Simulation summary

TaSi4C3Ge2 (P3m1) was studied in rev-vdW-DF2, where its formation energy from the elements equals 0.10 eV per atom.
ordered Ba$_{0.5}$Sr$_{0.5}$Al$_{4}$ (Cmmm) (+1.6% uniaxial strain along [100]) was studied in SevenNet-0 (machine-learned potential), where its mean atomic volume equals 23.2 Å^3/atom.
Within GFN1-xTB (tight binding), wurtzite InAs (P63mc) (+0.75% shear strain between [1-100] and [11-20]) (remark: without LO-TO splitting) is found to have an ω$_{max}$(Γ) of 232 cm-1. In experiments on InAs (P63mc), the highest zone-centre phonon is 217.2 cm⁻¹ (nanostructure, 78 K, Raman scattering).
Within PBEsol, ordered In$_{0.75}$Al$_{0.25}$P (P3m1) is found to have a Debye temperature Θ$_{D}$ from the average sound velocity of 324.9 K.
Within LDA, ordered Ti$_{0.5}$Zr$_{0.5}$O$_{2}$ (Pmmn) (remark: doubtful) is found to have an average electron effective mass of 0.87 m0.
SrMg$_{2}$ (I4/mmm) was studied in PET-OMAD-S (machine-learned potential), where its formation energy from the elements equals -0.03 eV per atom. As measured, SrMg2 (P63/mmc) has a formation enthalpy of -21.4 kJ/mol.
TiTaNbN$_{3}$ (C2) was studied in PBE, where its mean atomic volume equals 10.4 Å^3/atom.
Within PBE+U, FeSb$_{2}$O$_{4}$ (P4$_{2}$/mbc) is found to have a mean atomic volume of 16.7 Å^3/atom. As measured, it has a volume of 15.58 Å³/atom (diffraction).
Within PBEsol, Ge$_{2}$TiO$_{6}$ (I4/mmm) is found to have a calculated VBM–CBM gap of 0.00 eV.
Within LDA+SOC, TaTiC$_{2}$ (P4/mmm) (at 10 GPa) is found to have a mean density of states in a window of roughly ±0.2 eV centred on E$_{F}$ of 0.295 states/eV per atom and a mean Fermi velocity ⟨v$_{F}$⟩ of 6.884 10⁵ m/s.
Within HSE06, Pb$_{3}$SSe$_{2}$ (Immm) is found to have a calculated VBM–CBM gap of 0.64 eV.
Pt$_{2}$RuNiSi$_{4}$ (Pm) was studied in MACE-MPA-0 (machine-learned potential), where its mean atomic volume equals 14.2 Å^3/atom.
Within HSE06@PBE, ordered Na$_{0.5}$K$_{1.5}$S (Fd$\bar{3}$m) (on the lattice of NaAg3S2) is found to have a calculated minimum direct band gap of 2.210 eV.
Within MACE-MPA-0 (machine-learned potential), Ba$_{2}$MnCrO$_{6}$ (P4/mmm) (remark: not the ground state) is found to have a bulk elastic modulus of 108 GPa.
Ge2Si (P3m1) was studied in GW (G0W0 from PBE), where its calculated VBM–CBM gap equals 0.92 eV.
Within LDA, AlBNP (P$\bar{6}$m2) (-0.8% biaxial strain in the (0001) plane) is found to have a calculated minimum direct band gap of 0.919 eV.
HfNb$_{7}$N$_{8}$ (Cmmm) was studied in PET-OMAD-S (machine-learned potential), where its Voigt–Reuss–Hill shear modulus equals 136.3 GPa, its polycrystalline Young's modulus (Hill) equals 354.8 GPa, its Hill-averaged Poisson ratio equals 0.301, its longitudinal acoustic velocity (polycrystalline average) equals 7.216 km s⁻¹, its isotropic aggregate V$_{S}$ equals 3.850 km s⁻¹ and its Debye temperature Θ$_{D}$ from the average sound velocity equals 582.6 K.
Within PET-MAD-S 1.6+D3(BJ) (machine-learned potential), WSeS (P-6m2) is found to have a formation energy from the elements of -0.81 eV per atom.
AgScTe$_{2}$ (P4/mmm) (at 1 GPa) was studied in PBE, where its mean atomic volume equals 25.9 Å^3/atom.
lithium manganese phosphate (LiMnPO$_{4}$) (R$\bar{3}$) was studied in PW91 (remark: not the ground state), where its magnetization M equals 0.71 μB per atom.
Within LDA, HfZrCN (R3m) is found to have a mean density of states in a window of roughly ±0.2 eV centred on E$_{F}$ of 0.248 states/eV per atom and a mean Fermi velocity ⟨v$_{F}$⟩ of 8.362 10⁵ m/s.
PtCu$_{3}$Sn$_{4}$ (P2/m) was studied in PBE, where its mean density of states in a window of roughly ±0.2 eV centred on E$_{F}$ equals 0.331 states/eV per atom.
monoclinic indium germanate (+3.6% biaxial strain in the (010) plane) was studied in HSE06@PBE, where its calculated VBM–CBM gap equals 3.18 eV. When unstrained In2Ge2O7 (C2/m) is measured, the band gap is 4.43 eV.
wurtzite AlSb (P63mc) was studied in HSE06@PBE, where its calculated minimum direct band gap equals 1.597 eV. Experimentally, AlSb (zincblende, F-43m) has a smallest direct gap of 2.2 eV (300 K).